{"formula": "Ru2PtNiAl4", "sg": "P4mm, tetragonal", "xc": "MACE-MPA-0 (machine-learned potential)", "single-crystal elastic constant C44 [GPa]": 99.31, "ν (Hill average)": 0.296, "longitudinal acoustic velocity (polycrystalline average) [km s⁻¹]": 5.956, "transverse sound velocity v_t of the polycrystalline aggregate [km s⁻¹]": 3.206, "Θ_D (elastic) [K]": 448.2}
{"formula": "YTaO4", "sg": "Pmn21, orthorhombic", "experiment": "YTaO4 (M' monoclinic, P2/c): formation enthalpy -2067 kJ/mol (powder, 298 K, oxide melt solution calorimetry with literature oxide enthalpies)", "xc": "HSE06", "formation enthalpy [eV/atom]": -3.18}
{"formula": "NbRh5In4", "sg": "P4/mmm", "case": "(110) surface, 8.6 Å film", "xc": "r2SCAN", "density of states within about 0.2 eV of the Fermi energy [states/eV per atom]": 0.646}
{"formula": "CsClF2", "sg": "Pnnm, orthorhombic", "case": "neutral F vacancy defect (VF), supercell size: 32 atoms", "xc": "r2SCAN+D3(BJ)", "total spin magnetic moment of the cell [μB]": 1, "max. atomic spin moment m_s [μB]": 0.458}
{"formula": "Ta4Ga2N", "sg": "Pbam, orthorhombic", "xc": "HSE06", "computed band gap [eV]": 0.00}
{"formula": "W2B3", "sg": "Imm2, orthorhombic", "case": "(100) face, film 12.1 angstroms in thickness", "xc": "HSE06", "electron work function [eV]": 5.06}
{"formula": "ZrSc3N4", "sg": "Pm-3m, cubic", "case": "C substituting for N (CN) (next to 6 Sc), 1 out of 16", "xc": "LDA", "remark": "doubtful: it includes the strain energy of another functional's geometry", "substitution energy [eV]": 4.02}
{"formula": "PtInF6", "sg": "P-1, triclinic", "case": "neutral F vacancy defect (VF) (site 1 of 3), 32-atom simulation cell, with respect to the elemental phases", "xc": "HSE06", "remark": "doubtful: it includes the strain energy of another functional's geometry", "E_form [eV]": 1.51}
{"formula": "monoclinic LaPO4", "case": "neutral H interstitial (H_{i}), 24-atom simulation cell, with respect to the elemental phases", "xc": "r2SCAN", "E_form [eV]": 3.47}
{"formula": "Sc5Ga2Sn", "sg": "Fmmm, orthorhombic", "case": "Pb substituting for Sn (PbSn), 1 out of 4", "xc": "PET-OMat-S (machine-learned potential)", "substitution energy [eV]": 0.55}
{"formula": "Hf2ZrNbN4", "sg": "P4/mmm", "case": "neutral Hf vacancy, 32-atom cell", "xc": "optPBE-vdW", "density of states within about 0.4 eV of the Fermi energy [states/eV per atom]": 0.372}
{"formula": "Y3PSb2", "sg": "I4/mmm, tetragonal", "case": "(100) face, film 10.5 angstroms in thickness", "xc": "HLE17", "remark": "doubtful", "density of states within about 0.2 eV of the Fermi energy [states/eV per atom]": 0.296}
{"formula": "NiBi3", "sg": "Pnma, orthorhombic", "case": "(010) face, film 6.1 angstroms in thickness", "xc": "HSE06", "remark": "doubtful", "density of states within about 0.2 eV of the Fermi energy [states/eV per atom]": 0.379}
{"formula": "ScBN2", "sg": "P3m1, trigonal", "case": "(11-20) face, film 6.1 angstroms in thickness", "xc": "r2SCAN", "VBM depth below vacuum [eV]": 2.82}
{"formula": "MgSnIn4Se8", "sg": "R3m", "case": "neutral Mg-on-In antisite (4-fold site), 28-atom cell", "xc": "optPBE-vdW", "density of states within about 0.4 eV of the Fermi energy [states/eV per atom]": 0.197}
{"formula": "Ta2VPd9", "sg": "P4/mmm, tetragonal", "case": "neutral Pd vacancy defect (Va_{Pd}) (site 3 of 4), supercell size: 24 atoms", "xc": "PBEsol", "remark": "not the ground state", "average outward displacement of the defect's nearest neighbors [Å]": -0.039, "maximum host-atom displacement [Å]": 0.067}
{"formula": "Zr3TiWSi3", "sg": "P-6c2, hexagonal", "case": "Nb substituting for Ti (NbTi), 1 out of 4", "xc": "PET-MAD-S 1.6 (machine-learned potential)", "substitution energy [eV]": 0.02}
{"formula": "CsRb2MgBr5", "sg": "Immm", "case": "Ca substituting for Rb, 1 in 8", "xc": "LDA", "remark": "doubtful", "total spin magnetic moment of the cell [μB]": 0.239, "max. atomic spin moment m_s [μB]": 0.020}
{"formula": "Ta2Mo2SSe6I", "sg": "Cm, monoclinic", "case": "dopant pair: middle", "xc": "HSE06+D3(BJ)", "remark": "doubtful: the average over energy may be far from the value at the Fermi level itself, and can even change the other way", "density of states within about 0.4 eV of the Fermi energy [states/eV per atom]": 0.276}
{"formula": "Ba4Sr2O5N", "sg": "C2, monoclinic", "case": "two solute atoms near each other", "xc": "PBEsol", "total spin magnetic moment of the cell [μB]": 2, "max. atomic spin moment m_s [μB]": 0.874}
{"formula": "Zr4BN3", "sg": "Pm-3m", "xc": "PBEsol", "density of states within about 0.4 eV of the Fermi energy [states/eV per atom]": 0.296}
{"formula": "Ti8Ta2Al4C5Cl", "sg": "R3m, rhombohedral", "case": "dopant pair: middle", "xc": "HSE06", "density of states within about 0.4 eV of the Fermi energy [states/eV per atom]": 0.324}
{"formula": "Ba3IrO6", "case": "(010) film, about 12 Å thick (on the ordered crystal's own axes), with S for the outermost O", "xc": "r2SCAN", "electron work function [eV]": 3.87}
{"formula": "tetragonal Fe2B", "case": "Pb substituting for Fe (PbFe), 1 out of 16", "xc": "EV93", "density of states within about 0.4 eV of the Fermi energy [states/eV per atom]": 0.638, "degree of spin polarisation around E_F [%]": -42.17, "total spin magnetic moment of the cell [μB]": 31, "max. atomic spin moment m_s [μB]": 2.366}